Simulation summary

When Au8La2SrBa [Immm, orthorhombic] is calculated with BEEF-vdW, the atomic volume is 27.0 Å3/atom. We ran HSE06 on ordered GaP0.8Sb0.2 [Imm2, orthorhombic] ((100) in-plane biaxial strain of +1%, no out-of-plane cell relaxation) and found that its lowest zone-center optical phonon frequency (negative if imaginary) is 65.31 cm-1. We ran HSE06 on GaAg2YS4 [I-4, tetragonal] and found that its crystallographic density Dx is 4.282 g cm⁻³, its avg. NN distance rNN is 2.402 angstrom, its unit cell dimension a is 5.803 angstrom, its cell length c is 11.58 angstrom and its mean bond length between the Y site and its 4 nearest neighbours is 2.609 angstrom. We ran PBEsol on Hf3TaC4 [I4/mmm] and found that its DOS near EF (about ±0.2 eV) is 0.202 states/eV per atom, its shear modulus (VRH average) is 209.9 GPa, its VRH Young's modulus is 501.6 GPa, its C11 is 590.8 GPa, its C12 is 112.3 GPa and its C13 is 114.2 GPa. We ran HISS on Mo4NbW [P-3m1, trigonal] (remark: doubtful) and found that its DOS near EF (about ±0.2 eV) is 0.382 states/eV per atom. We ran LDA on SnMoS4 [I-4, tetragonal] and found that its heat of formation is -0.36 eV atom⁻¹. We ran r2SCAN on Al5RhTi2 [Cmmm, orthorhombic] and found that its resistivity ρ at 300 K is 22.3 μΩ·cm. We ran HSE06 on Cu2Mg3Sr [P6/mmm, hexagonal] (fixed SrMg3Ag2 cell) and found that its DOS near EF (about ±0.2 eV) is 0.442 states/eV per atom. We ran rev-vdW-DF2 on LiCu3TiS4 [P-43m] (remark: without LO-TO splitting) and found that its highest phonon wavenumber at q = 0 (without LO–TO splitting) is 432 cm-1. We ran PBEsol+SOC on MnPt5 [Cmmm] and found that its net magnetic moment μ is 0.75 μ_B/atom. We ran HSE06 on HgMnS2 [P3m1, trigonal] and found that its net magnetic moment μ is 1.25 μ_B/atom. We ran CHGNet 0.3.0+D3(BJ) (machine-learned potential) on TeO2 [P42/mbc, tetragonal] (remark: doubtful: it relaxed to a cell whose proportions differ from the given one's by over 8%; without LO-TO splitting) and found that its highest phonon wavenumber at q = 0 (without LO–TO splitting) is 638 cm-1. In the lab, TeO2 (alpha-TeO2 tetragonal, P41212) shows a highest zone-centre phonon of 784 cm⁻¹ (single crystal, polarized Raman).